Calculated properties

Stillinger-Weber (force field) predicts that Cd<sub>2</sub>SSe [#31] has a V/N of 26.2 Å^3/atom. DFT (PBEsol) gives the CoCu<sub>3</sub> (001) surface [#15] (5.3 Å thin film) a net spin moment of 0.40 μB/atom. DFT (PBEsol) gives CoNiGeSi [Pmc21] a formation energy per atom of -0.46 eV per atom. HSE06@PBE predicts that the KBrF<sub>6</sub> (11-20) surface [#148] (3.8 Å thin film) has a calculated band gap of 5.14 eV. r2SCAN+D4 predicts that SrLaCuO<sub>4</sub> [#107] has a density of states N(E) averaged over approximately E<sub>F</sub> ± 0.4 eV of 0.239 states/eV per atom. DFT (PBE) predicts that In replacing Si (In<sub>Si</sub>) in Mg<sub>2</sub>GeSiO<sub>6</sub> [#146] (1 in every 4 substituted) has a lattice parameter along the a axis of 4.981 Å, a length of lattice vector c of 13.92 Å, a mean dopant–neighbour distance over the 6 closest atoms of 2.133 Å and a per-atom volume change ΔV/V<sub>0</sub> of 4.410 %. PBE+D3(BJ) predicts that BiSbAs<sub>2</sub>SeTe<sub>5</sub> [#8] has a V/N of 29.4 Å^3/atom. DFT (PBEsol) gives the GeSiC (11-20) surface [#156] (6.7 Å thin film) a work function φ of 4.57 eV. optB88-vdW predicts that a neutral In monovacancy (V<sub>In</sub>) in In<sub>2</sub>GaAlO<sub>6</sub> [#187] (pure-element reservoirs, 30-atom supercell) (remark: doubtful: it includes the strain energy of another functional's geometry) has a formation energy of 8.84 eV. DFT (PBEsol) gives NbWS<sub>2</sub>Se<sub>2</sub> [#6] (remark: doubtful: it includes the strain energy of another functional's geometry) a formation energy per atom of -0.88 eV per atom. DFT (PBE) predicts that Co4Ag5Sn3 [P3m1] has a calculated band gap of 0.00 eV. DFT (PBE) gives a neutral N monovacancy (V<sub>N</sub>) (site 1 of 4) in Hf<sub>2</sub>ZrTiN<sub>4</sub> [#25] (32-atom supercell) an avg. 1NN radial relaxation around the defect (+ outward, − inward) of 0.025 Å and a maximum host-atom displacement of 0.055 Å. DFT (PBE) predicts that the (10-10) surface of MgCd2Se3 [P63mc] (3.8 Å film) has an electron affinity (EA) of 3.71 eV. DFT (PBEsol) gives Te [#5] a V/N of 31.7 Å^3/atom. Experiment gives Te (P3221) a volume of 33.77 Å³/atom (diffraction). r2SCAN+rVV10 predicts that the Pb<sub>2</sub>SnSeTe<sub>2</sub> (10-10) surface [#164] (7.8 Å thin film) has an electron affinity (EA) of 4.14 eV. DFT (PBE) gives Ti3VO8 [Pm] a calculated largest eigenvalue gap in the neighborhood of the Fermi level of 2.181 eV and a calculated E<sub>LUMO</sub> − E<sub>HOMO</sub> of 0.283 eV. DFT (PBE) predicts that PbCdSeTe [#160] (at a (0001) biaxial strain of -0.5%) has a lattice parameter along the a axis of 4.331 Å and a length of lattice vector c of 21.46 Å. PBE+D3(BJ) predicts that Cl replacing Se (Cl<sub>Se</sub>) (next to 1 Sn and 2 Ti) in TiSn<sub>2</sub>S<sub>4</sub>Se<sub>2</sub> [#8] (Cl doping level: 25%) (remark: doubtful) has a total magnetization of the cell of 0.096 μB and a highest spin moment of any atom of 0.027 μB. vdW-DF-cx gives Se replacing As (Se<sub>As</sub>) (next to 1 Al and 3 In) in In<sub>2</sub>GaAl<sub>2</sub>As<sub>5</sub> [#8] (1 in every 15 substituted) an energy of substitution of 0.00 eV. PET-OMat-S (machine-learned potential) gives B replacing Si (B<sub>Si</sub>) in epsilon-FeSi [#198] (1 in every 16 substituted) an energy of substitution of 1.49 eV. r2SCAN+SOC gives the (11-20) surface of WC-type NbN [P-6m2] (10.3 Å film) a density of states N(E) averaged over approximately E<sub>F</sub> ± 0.2 eV of 0.443 states/eV per atom. DFT (PBE) gives Cl replacing Se (Cl<sub>Se</sub>) in CdHgSeTe [#160] (1 in every 7 substituted) an energy of substitution of 0.03 eV. DFT-LDA predicts that Ge substituting for As (4-fold site) in As2PN5 [Cm] (25% Ge) has a calculated largest eigenvalue gap in the neighborhood of the Fermi level of 1.363 eV and a calculated E<sub>LUMO</sub> − E<sub>HOMO</sub> of 0.000 eV. DFT (PBE) predicts that a (010) film of TaMo (about 14 Å thick ({110} on the underlying cubic axes), with W for the outermost Ta) has a work function φ of 4.61 eV.